Simulation summary

rutile MgF2 in P42/mnm; PBE+D3; electronic dielectric constant 2.01 [measured: electronic permittivity = 1.9 (rutile)]
LBO (lithium triborate) in No. 33, at the r2SCAN geometry; r²SCAN with spin-orbit coupling; calculated direct band gap 7.16 eV [measured: band gap = 7.78 eV (298 K, direct)]
In1 Ni2 Ti1 in No. 225; DFT-r2SCAN; E_form -0.4 eV atom⁻¹ [measured: formation enthalpy = -0.2954 eV/atom (298 K, direct reaction calorimetry)]
δ-NaAsSe₂; PBE+D3; E_form -0.5 eV atom⁻¹
tetragonal barium titanate; vdW-DF-cx; a 3.966 Å; c 4.043 Å [measured: a = 3.995, c = 4.033 Å (tetragonal perovskite, powder, XRD Rietveld refinement)]
spinel tin nitride in No. 227; r²SCAN+D4; bulk modulus B0 192 GPa [measured: bulk modulus = 158 GPa (powder, high-pressure X-ray diffraction in argon)]
rhombohedral antimony triiodide, after r2SCAN+rVV10 structural relaxation; QSGW; calculated direct band gap 3.29 eV [measured: band gap = 2.3 eV]
BaMn2As2 in I4/mmm; rVV10; m_spin(Mn) 3.29 μ_B [measured: ordered moment = 3.88 μB (tetragonal ThCr2Si2-type, for Mn, 10 K, neutron powder diffraction)]